First-principles data

Formula  Space group  Case  Functional  Remark  Result  measured
YCd₂InO₅  P6₃/mmc  -  mBJ  -  electron effective mass 0.41 electron masses  -
Cd6S3Se2Te  Cm  -0.5% uniaxial strain along [100]  Stillinger-Weber (force field)  -  energy relative to the unstrained cell 0.168 meV/atom; uniaxial stress, positive in tension -0.415 GPa  -
PdNiCo₂Sn₄  P3̄m1  -  SevenNet-l3i5 (machine-learned potential)  without LO-TO splitting  highest zone-center phonon 229 cm⁻¹  -
Co₂AgCu  P2/m  -  PBEsol  -  density of states within about 0.2 eV of the Fermi level 1.059 states/eV per atom; mean Fermi velocity 2.946 10⁵ m/s; spin polarisation near the Fermi level -69.53 %; largest spin moment on one atom 1.668 μB  -
Hf2TaNbN4  P2/m  at 8 GPa  MS2  -  density of states within about 0.2 eV of the Fermi level 0.323 states/eV per atom  -
SrNbO₃  P4/mbm  -  LDA  doubtful: it includes the strain energy of another functional's geometry  formation energy -3.18 eV per atom  -
PtGe₃Se₃Te  P4/mmm  uniaxially strained by +1% along [110]  r²SCAN  -  mean transverse strain -0.320 %  -
gallium telluride  -  two-dimensional crystal, biaxially strained in plane by +6%  WC  -  ionization energy 5.23 eV  -
TiHf₃Se₄Te₄  P3m1  -  rVV10  doubtful: it includes the strain energy of another functional's geometry  formation energy -0.95 eV per atom  -
MgCdSSe  Pmm2  -  PBEsol  -  volume 25.3 Å³ per atom  -
Mo₃SnSe₈  P6̄m2  -  rev-vdW-DF2  -  formation energy -0.47 eV per atom  -
Ni₄TiSiO₈  F4̄3m  uniaxial [001] strain of +1.6%, laterally clamped  PBEsol  -  magnetic moment 0.57 μB per atom  -
Ba₂InSbO₆  R3̄  -  r²SCAN  doubtful  volume 14.2 Å³ per atom  -
Pb₅S₃Te₂  I4/mmm  -  LDA  -  formation energy -0.46 eV per atom  -
PbMnCl6  Pmma  -  rVV10  -  volume 26.7 Å³ per atom  -
HfSn₃O₈  P4̄2m  at a pressure of 4 GPa  PET-OMAD-S (machine-learned potential)  -  volume 11.0 Å³ per atom  -
aluminum antimonide  F4̄3m  -  PBE  -  volume 30.1 Å³ per atom  volume = 28.86 Å³/atom (diffraction)
KAl2Ga  F-43m  -  PBEsol  doubtful  Poisson's ratio (Hill average) 0.418; transverse speed of sound in a polycrystal 1.454 km/s; elastic Debye temperature 177.2 K  -
LaLuIn₂O₆  I4̄2m  -  SevenNet-l3i5 (machine-learned potential)  -  volume 13.7 Å³ per atom  -
boron nitride  F4̄3m  -  LDA  -  density 3.579 g/cm³; mean distance to the nearest neighbour 1.552 Å; lattice constant a 3.585 Å; mean distance from the N site to its 4 nearest neighbours 1.552 Å  density = 3.5 g/cm³ (cubic, approximate), a = 3.615 Å (zincblende, 298 K)
TiNi₆Ge₃Si₃  P6̄m2  -  PBEsol  -  formation energy -0.49 eV per atom  -
CSi₃  P3m1  under biaxial strain of +0.5% in the (0001) plane  GFN1-xTB (tight binding)  -  volume 16.4 Å³ per atom  -
In  Im-3m  -  r²SCAN  -  density of states within about 0.4 eV of the Fermi level 0.454 states/eV per atom  -
rock-salt PbSe  Fm-3m  +3% uniaxial strain along [110]  LDA  -  lowest optical phonon at the zone centre (negative if imaginary) 30.13 cm⁻¹  -